formula  symmetry  case  expt.  method  remark  highest optical phonon frequency at Γ [cm-1]
cubic Ni3InN  Pm-3m, No. 221  -  -  MACE-MPA-0 (machine-learned potential)  without LO-TO splitting  448
orthorhombic TiTaGaAl  Pmmm, No. 47  -  -  DFT-r2SCAN  without LO-TO splitting  336
orthorhombic YNiC2  Amm2, No. 38  -  -  DFT-r2SCAN  without LO-TO splitting  1364
orthorhombic BaCaIr2Ge6  Amm2, No. 38  at 9 GPa  -  DFT-r2SCAN  without LO-TO splitting  279
monoclinic Nb2Ta  C2/m, No. 12  +1.5% uniaxial strain along [100]  -  DFT-HSE06  without LO-TO splitting  192
ilmenite nickel titanium oxide  R-3, No. 148  +4.5% uniaxial strain along [1-100], other dimensions held  unstrained NiTiO3 (R-3): highest zone-centre phonon = 705 cm⁻¹ (powder, Raman spectroscopy)  PET-OMat-S (machine-learned potential)  not the ground state; without LO-TO splitting  653
orthorhombic MnCoPtNi  Pmmm, No. 47  +1.5% biaxial strain in the (001) plane  -  DFT-HSE06  without LO-TO splitting  247
hexagonal BeCd2STe2  P6_3mc, No. 186  -  -  PET-OMat-S+D3(BJ) (machine-learned potential)  without LO-TO splitting  582
NaCdIrH6  F-43m  at 2.5 GPa  -  HISS+SOC  without LO-TO splitting  2200
orthorhombic GaAsO4 (gallium orthoarsenate)  C222_1, No. 20  -  -  DFT-r2SCAN  without LO-TO splitting  961
monoclinic CaMgK2I6  Pm, No. 6  on the lattice of CaMgTl2I6  -  r²SCAN+rVV10  without LO-TO splitting  235
orthorhombic Mn2FeB2  Cmmm, No. 65  -  -  DFT-PBEsol  without LO-TO splitting  838
CdIn2S4  P-42m  -  CdIn2S4 (spinel, Fd-3m): highest zone-centre phonon = 374 cm⁻¹ (76 K, A1g, Raman)  DFT-PBEsol  without LO-TO splitting  314
hexagonal SrMgOTe  P6_3mc, No. 186  -  -  vdW-DF2  without LO-TO splitting  616
hexagonal Mn2N (dimanganese nitride)  P6_3/mmc, No. 194  +3.6% biaxial strain in the (0001) plane, other dimensions held  -  DFT-HSE06  without LO-TO splitting  583
trigonal InAl2NP2  P3m1, No. 156  -  -  PET-OMat-S (machine-learned potential)  without LO-TO splitting  670
cubic Pb2MnTeO6  Fm-3m, No. 225  -  -  PET-OMat-S (machine-learned potential)  not the ground state; without LO-TO splitting  674
ScTiP2  R-3m  -  -  DFT-r2SCAN  without LO-TO splitting  361
orthorhombic ScAl2Si  Cmcm, No. 63  -  -  PET-MAD-S 1.6 (machine-learned potential)  without LO-TO splitting  368
monoclinic La2AgP2O  C2/m, No. 12  -  -  DFT-PBEsol  without LO-TO splitting  442
monoclinic CaSb2O6 (calcium metaantimonate)  C2/m, No. 12  on the lattice of CaV2O6  -  DFT-PBEsol  without LO-TO splitting  821
trigonal Ga4AlBP6  P3m1, No. 156  -  -  PET-MAD-S 1.6 (machine-learned potential)  without LO-TO splitting  719
monoclinic ScTaO4 (scandium tantalate)  C2/c, No. 15  -2.4% biaxial strain in the (001) plane  -  DFT-r2SCAN  without LO-TO splitting  847
orthorhombic PdPt5Ag2  Immm, No. 71  -1.6% uniaxial strain along [001]  -  PET-OMat-S (machine-learned potential)  without LO-TO splitting  211